When substitutional Se on the As site (SeAs) in InAlPAs in P3m1 (11.1% Se-doped, at a (0001) biaxial strain of +1% (ordered structure's axes)) is calculated with DFT-PBEsol, the lattice constant a is 4.119 Å, the lattice constant c is 6.678 Å, the mean distance from the doped site to its 4 nearest neighbours is 2.633 Å and the change in volume per atom is 0.357 %.
When Al substituting for Ge in HfGeO4 in I41/a (1 in 4) is calculated with DFT-PBE, the lattice constant a is 4.905 Å, the lattice constant c is 10.60 Å, the mean distance from the doped site to its 4 nearest neighbours is 1.814 Å and the change in volume per atom is -0.215 %.
We ran PBE+D3(BJ) on In substituting for Mo (next to 2 Se and 4 Te) in MoSeTe in Pmma (1 in 8) and found that its lattice constant a is 13.48 Å, its lattice constant b is 3.354 Å, its lattice constant c is 5.963 Å, its mean distance from the doped site to its 6 nearest neighbours is 2.861 Å and its change in volume per atom is 2.574 %.
We ran DFT-PBEsol on Si substituting for B in calcite-type ScBO3 in R-3c (1 in 8) and found that its lattice constant a is 4.812 Å, its lattice constant c is 15.07 Å, its mean distance from the doped site to its 3 nearest neighbours is 1.650 Å and its change in volume per atom is 0.995 %.
When NaInSeTe in C2/m is calculated with DFT-PBEsol, the lattice constant a is 11.03 Å, the lattice constant b is 6.982 Å, the lattice constant c is 7.930 Å, the density is 5.177 g/cm³, the mean distance to the nearest neighbour is 2.848 Å and the β of the conventional cell is 133.6 °.
We ran DFT-PBE on MgGaAlO$_4$ in Imma and found that its lattice constant a is 5.832 Å, its lattice constant b is 5.913 Å and its lattice constant c is 8.332 Å.
When substitutional Li on the Mg site (LiMg) in magnesium chromite in I4$_1$/amd (1-in-4 replacement) is calculated with DFT-PBEsol, the lattice constant a is 5.903 Å, the lattice constant c is 8.066 Å, the mean distance from the doped site to its 4 nearest neighbours is 1.957 Å and the change in volume per atom is -1.359 %.
We ran PBE+D3(BJ) on LiAlI4 in P-4m2 and found that its lattice constant a is 4.483 Å, its lattice constant c is 9.926 Å, its density is 4.508 g/cm³, its mean distance to the nearest neighbour is 2.692 Å and its mean distance from Al to its 4 nearest neighbours is 2.659 Å.
We ran rev-vdW-DF2 on boron monophosphide in P$\bar{6}$m2 and found that its lattice constant a is 3.210 Å and its lattice constant c is 7.156 Å.
When YPtGa$_3$ in I$\bar{4}$m2 is calculated with DFT-r2SCAN, the lattice constant a is 4.093 Å and the lattice constant c is 10.81 Å.
When substitutional Sb on the Te site (SbTe) in Sn$_2$S$_2$SeTe in P3m1 (-2% biaxial strain in the (0001) plane (indexed on the ordered cell), 1 in 4) is calculated with PBE+D3(BJ), the lattice constant a is 3.715 Å, the lattice constant c is 12.64 Å, the mean distance from the doped site to its 3 nearest neighbours is 2.963 Å and the change in volume per atom is 2.162 %.
When HfZr$_5$N$_6$ in P$\bar{1}$ is calculated with DFT-PBEsol, the lattice constant a is 3.211 Å, the lattice constant b is 5.568 Å and the lattice constant c is 8.496 Å.
We ran DFT-PBE on NaScAg$_2$As$_2$ in P$\bar{6}$2m and found that its lattice constant a is 6.990 Å and its lattice constant c is 8.587 Å.
We ran DFT-PBEsol on Bi$_2$ScAlO$_6$ in I4/m and found that its lattice constant a is 5.468 Å, its lattice constant c is 7.844 Å, its density is 8.295 g/cm³, its mean distance to the nearest neighbour is 2.019 Å and its mean distance from Bi to its 8 nearest neighbours is 2.588 Å.
When BaCuInH6 in F-43m is calculated with DFT-PBEsol, the lattice constant a is 7.677 Å, the density is 4.723 g/cm³, the mean distance to the nearest neighbour is 1.907 Å and the shortest distance between two atoms is 1.767 Å.
When substitutional S on the Se site (SSe) (site 5 of 5) in ordered Cd$_{0.2}$Zn$_{0.8}$Se in Cm (1-in-15 replacement) is calculated with DFT-r2SCAN, the lattice constant a is 7.020 Å, the lattice constant b is 4.053 Å, the lattice constant c is 16.80 Å, the mean distance from the doped site to its 4 nearest neighbours is 2.464 Å and the change in volume per atom is -0.929 %.
We ran DFT-r2SCAN on ScInZr$_2$N$_4$ in R3m and found that its lattice constant a is 3.252 Å and its lattice constant c is 31.73 Å.
When substitutional O on the N site (ON) (site 1 of 2) in TaNbN in P31m (1-in-9 replacement) is calculated with DFT-r2SCAN, the lattice constant a is 5.297 Å, the lattice constant c is 4.972 Å, the mean distance from the doped site to its 6 nearest neighbours is 2.199 Å and the change in volume per atom is 0.179 %.
When Be2Ir4GaAl in R-3m is calculated with DFT-r2SCAN, the lattice constant a is 4.117 Å and the lattice constant c is 20.20 Å.
We ran DFT-PBE on AlHfN$_2$F in P$\bar{6}$m2 and found that its lattice constant a is 3.337 Å and its lattice constant c is 6.111 Å.
When TiB (Pnma) is measured, a = 6.14, c = 4.57 Å (polycrystal, Debye-Scherrer X-ray powder diffraction, on the paper's own axes) and the density is 4.56 g/cm³ (orthorhombic, theoretical density). We ran DFT (LDA) on B27-titanium monoboride and found that its lattice constant a is 6.010 Å, its lattice constant b is 3.009 Å, its lattice constant c is 4.492 Å, its density is 4.798 g/cm³, its mean distance to the nearest neighbour is 2.052 Å and its shortest distance between two atoms is 1.787 Å.
When Zn$_2$Sn$_2$Se$_3$Te$_3$ in Cm is calculated with PBE+D3(BJ), the lattice constant a is 14.70 Å, the lattice constant b is 3.962 Å, the lattice constant c is 9.803 Å, the density is 5.797 g/cm³, the mean distance to the nearest neighbour is 2.596 Å and the β of the conventional cell is 97.69 °.
When substitutional Mg on the Li site (MgLi) (site 4 of 4) in Li$_4$ZrTiO$_6$ in C2 (Mg doping level: 8.33%) is calculated with DFT-PBEsol, the lattice constant a is 5.175 Å, the lattice constant b is 8.901 Å, the lattice constant c is 5.154 Å, the mean distance from the doped site to its 6 nearest neighbours is 2.107 Å and the change in volume per atom is 0.418 %.
When InAlS$_3$ in R$\bar{3}$ is calculated with DFT-PBE, the lattice constant a is 6.344 Å, the lattice constant c is 17.30 Å, the density is 3.933 g/cm³, the mean distance to the nearest neighbour is 2.449 Å and the shortest distance between two atoms is 2.422 Å.
As measured, Pb (P63/mmc) has a = 3.48, c = 5.59 Å (diffraction). As measured, Pb (Fm-3m) has a density of 11.34 g/cm³ (at STP). We ran DFT-PBE on hexagonal close-packed elemental lead and found that its lattice constant a is 3.506 Å, its lattice constant c is 5.953 Å, its density is 10.86 g/cm³, its mean distance to the nearest neighbour is 3.506 Å and its shortest distance between two atoms is 3.506 Å.
We ran DFT (LDA) on substitutional In on the Al site (InAl) in B2 nickel monoaluminide (1-in-16 replacement) and found that its lattice constant a is 2.855 Å, its mean distance from the doped site to its 8 nearest neighbours is 2.551 Å and its change in volume per atom is 1.830 %.
We ran DFT-PBE on Cu$_2$InAlO$_4$ in P$\bar{3}$m1 and found that its lattice constant a is 3.110 Å, its lattice constant c is 11.64 Å, its density is 5.668 g/cm³, its mean distance to the nearest neighbour is 1.916 Å and its shortest distance between two atoms is 1.858 Å.
When substitutional N on the O site (NO) in PbSb2O6-type calcium metaantimonate in P$\bar{3}$1m (N doping level: 4.17%) is calculated with DFT-r2SCAN, the lattice constant a is 5.269 Å, the lattice constant c is 5.036 Å, the mean distance from the doped site to its 2 nearest neighbours is 2.067 Å and the change in volume per atom is 0.561 %.
When substitutional Te on the P site (TeP) (next to 4 In) in In$_2$AlP$_3$ in P3m1 (1-in-12 replacement) is calculated with DFT-PBE, the lattice constant a is 4.151 Å, the lattice constant c is 10.19 Å, the mean distance from the doped site to its 4 nearest neighbours is 2.856 Å and the change in volume per atom is 3.673 %.
We ran r2SCAN+D3(BJ) on Sb substituting for Se (site 1 of 3) in SnPt2Se6 in P-3m1 (1 in 24) and found that its lattice constant a is 3.778 Å, its lattice constant c is 16.52 Å, its mean distance from the doped site to its 3 nearest neighbours is 2.627 Å and its change in volume per atom is -0.345 %.
We ran DFT-PBEsol on HgMgS2 in P3m1 and found that its lattice constant a is 4.099 Å and its lattice constant c is 6.599 Å.
When substitutional Cl on the N site (ClN) (site 1 of 3) in Ti$_3$Hf$_2$C$_2$N$_3$ in R3m (Cl doping level: 11.1%) is calculated with DFT-PBEsol, the lattice constant a is 3.143 Å, the lattice constant c is 38.16 Å, the mean distance from the doped site to its 6 nearest neighbours is 2.454 Å and the change in volume per atom is 4.012 %.